DFT results

Ag$_2$SiTeO$_6$ (R3, No. 146) | SevenNet-0 (machine-learned potential) | atomic volume 12.8 Å3/atom
Ag$_3$PS$_4$ (Pmn2$_1$, No. 31), (001)-plane biaxial strain: +1.5% | LDA | atomic volume 20.1 Å3/atom; vs expt.: unstrained Ag3PS4 (Pmn21): volume = 21.32 Å³/atom (diffraction)
Mg2Pb3 (R-3m) | PBEsol | atomic volume 26.8 Å3/atom
Ti$_2$Pd$_2$NiCuZn$_2$ (P$\bar{4}$m2, No. 115) | vdW-DF3-opt1 | atomic volume 13.6 Å3/atom
LuZr2N3 (P-3m1) | optB88-vdW | atomic volume 12.6 Å3/atom
Mg2ZnO3 (I4/mmm), +1.6% uniaxial strain along [001] | rigid-ion Morse (force field) | atomic volume 9.4 Å3/atom
CdSn$_2$Se$_2$Te (P3m1, No. 156) | PBEsol | atomic volume 26.5 Å3/atom
pyrochlore In$_2$Ge$_2$O$_7$ | r2SCAN | atomic volume 10.5 Å3/atom; vs expt.: In2Ge2O7 (C2/m): volume = 12.54 Å³/atom (diffraction)
HfTeCl2 (R3m) | TPSS | atomic volume 22.4 Å3/atom
LaAl$_3$ (Pm$\bar{3}$m, No. 221) | PET-OMat-S (machine-learned potential) | atomic volume 22.0 Å3/atom
BeCdO2 (I-42d), -2% uniaxial strain along [100] | MACE-MPA-0 (machine-learned potential) | atomic volume 10.8 Å3/atom
Pb4SeTe3 (P4/mmm), -1.5% biaxial strain in the (110) plane | MACE-MPA-0 (machine-learned potential) | atomic volume 33.3 Å3/atom
MgGa$_2$S$_4$ (P$\bar{4}$2m, No. 111) | PBEsol+D3 | atomic volume 21.2 Å3/atom; vs expt.: MgGa2S4 (C2/c): volume = 20.81 Å³/atom (diffraction)
ReAlB4 (P6/mmm) | HSE12s | atomic volume 8.4 Å3/atom
PtGe (R$\bar{3}$m, No. 166) | r2SCAN | atomic volume 17.6 Å3/atom; vs expt.: PtGe (Pnma): volume = 16.14 Å³/atom (diffraction)
In$_2$SnS (I$\bar{4}$2d, No. 122) | HISS | atomic volume 30.3 Å3/atom
Ca2SnO4 (Pbam) | HISS | atomic volume 12.8 Å3/atom; vs expt.: volume = 13.02 Å³/atom (diffraction)
Nb$_4$Co$_4$Ga$_2$BiSb (I$\bar{4}$, No. 82) | HSEsol | atomic volume 16.0 Å3/atom
Ba2InBiO6 (R-3) | TM | atomic volume 15.3 Å3/atom
Ti$_2$S$_3$Se (Pm, No. 6) | rVV10 | atomic volume 20.4 Å3/atom
Ti$_2$HfCN$_2$ (Imm2, No. 44) | PET-OMAD-S (machine-learned potential) | atomic volume 10.3 Å3/atom
D022 MoNi$_3$ | PBEsol | atomic volume 11.4 Å3/atom; vs expt.: MoNi3 (Pmmn): volume = 11.90 Å³/atom (diffraction)
Mg6LaHf (P4/mmm) | BLYP | atomic volume 24.6 Å3/atom
Cd$_3$ZnSe$_3$Te (Cm, No. 8), +0.75% [100] uniaxial strain | Stillinger-Weber (force field) | atomic volume 27.9 Å3/atom
Sr$_6$SiO$_8$ (Fm$\bar{3}$m, No. 225) | r2SCAN | atomic volume 16.4 Å3/atom
Al6PAs4Sb (P3m1) | PET-OMAD-S (machine-learned potential) | atomic volume 23.4 Å3/atom
NbW3 (P42/mmc) | optB88-vdW | atomic volume 16.8 Å3/atom
Zr2Ir2BiSb (P-4m2) | B3PW91 | atomic volume 21.6 Å3/atom
ZrPtS4 (C2/m) | rVV10 | atomic volume 21.2 Å3/atom
VCo$_3$Ga$_2$ (P4/mmm, No. 123) | PBEsol | atomic volume 11.4 Å3/atom
Ba3Al3Ge2SbO14 (P321) | SevenNet-l3i5+D3(BJ) (machine-learned potential) | atomic volume 14.4 Å3/atom
Mg$_6$CuAg (I4/mmm, No. 139) | r2SCAN | atomic volume 19.5 Å3/atom